DFT results

RuTi<sub>4</sub> (space group P-1) by r2SCAN → volume 16 Å³/atom
CMoTi (space group I4<sub>1</sub>md) by r2SCAN → volume 13 Å³/atom
LaPS (space group Pnma) by HSE06 → volume 23 Å³/atom
Au<sub>2</sub>Sb<sub>2</sub>Sn (space group R-3m) by r²SCAN+D3(BJ) → volume 24 Å³/atom
Ge<sub>2</sub>LaPt<sub>2</sub>Sc (space group C2/m) by MACE-MPA-0 (machine-learned potential) → volume 20 Å³/atom
Cl<sub>5</sub>CsFTcTl (space group Imm2) by PBEsol → volume 26 Å³/atom
B<sub>6</sub>LaY<sub>2</sub> (space group R-3m) by PBEsol → volume 12 Å³/atom
Ag<sub>4</sub>AlGa<sub>3</sub>S<sub>8</sub> (space group C2) by PBEsol (remark: doubtful: it relaxed to a cell whose proportions differ from the given one's by over 8%) → volume 21 Å³/atom
OPYZn (space group C2/m) by MACE-MPA-0+D3(BJ) (machine-learned potential) → volume 16 Å³/atom
LN-type O<sub>3</sub>SnZn by SevenNet-l3i5+D3(BJ) (machine-learned potential) → volume 12 Å³/atom
AlO<sub>4</sub>W (space group C2/m) by MACE-MPA-0 (machine-learned potential) (remark: doubtful) → volume 11 Å³/atom; vs observed: volume = 9.78 Å³/atom (diffraction)
TiNi (space group P4/nmm) by PET-OMat-S (machine-learned potential) → volume 14 Å³/atom; vs observed: TiNi (P21/m): volume = 13.68 Å³/atom (diffraction)
ZrNb7Ni (space group Imm2) by PET-OMat-S (machine-learned potential) → volume 18 Å³/atom
Bi<sub>2</sub>S<sub>5</sub>TeY<sub>8</sub> (space group Immm) by SevenNet-0 (machine-learned potential) → volume 25 Å³/atom
CFe<sub>2</sub>ScSi (space group Cmcm) by PBEsol → volume 12 Å³/atom
V2CrMn (space group Fm-3m) by PET-OMat-S (machine-learned potential) → volume 12 Å³/atom
AuNbS<sub>3</sub> (space group P2<sub>1</sub>/m) by rVV10 → volume 22 Å³/atom
KAsF6 (space group C2/m) by r2SCAN → volume 15 Å³/atom; vs observed: KAsF6 (R-3): volume = 14.17 Å³/atom (291 K, diffraction)
S<sub>3</sub>Sb<sub>6</sub>Se<sub>2</sub>Te<sub>4</sub> (space group Cm) by PET-OMAD-S+D3(BJ) (machine-learned potential) → volume 26 Å³/atom
HfPt<sub>2</sub>S<sub>8</sub>Zr (space group P2/m) by rev-vdW-DF2 → volume 20 Å³/atom
Hf2TaNi (space group P4/mmm) by r²SCAN+rVV10 → volume 18 Å³/atom
Cs<sub>4</sub>Pd<sub>2</sub>SeTe<sub>3</sub> (space group Pm) by r2SCAN → volume 37 Å³/atom
BiLa<sub>3</sub>Sb<sub>3</sub>Y (space group Immm) by PBEsol → volume 33 Å³/atom
V2Mo2S4Te3Se (space group Pm) by rev-vdW-DF2 → volume 21 Å³/atom
Au<sub>2</sub>S<sub>5</sub>SeSr<sub>2</sub>Y<sub>2</sub> (space group Pm) by SOGGA11 → volume 25 Å³/atom
Al<sub>2</sub>O<sub>3</sub> (space group Cmc2<sub>1</sub>) by PBEsol → volume 13 Å³/atom; vs observed: Al2O3 (R-3c): volume = 8.49 Å³/atom (298 K, diffraction)
Al<sub>2</sub>BaTe<sub>4</sub> (space group P4/nbm) by PET-OMat-S (machine-learned potential) → volume 37 Å³/atom; vs observed: volume = 34.77 Å³/atom (diffraction)
Ag<sub>3</sub>AuLa<sub>4</sub> (space group Pm) by r2SCAN → volume 28 Å³/atom
PdTe<sub>8</sub>TiZr<sub>2</sub> (space group Pm) by r²SCAN+rVV10 → volume 29 Å³/atom
CoIrZnZr (space group F-43m) by MACE-MPA-0 (machine-learned potential) → volume 15 Å³/atom
InLuO<sub>3</sub> (space group Cmcm) by MACE-MPA-0 (machine-learned potential) → volume 12 Å³/atom
pyrite-type PbO2 (space group Pa-3) by r2SCAN → volume 13 Å³/atom; vs observed: PbO2 (P42/mnm): volume = 13.88 Å³/atom (diffraction)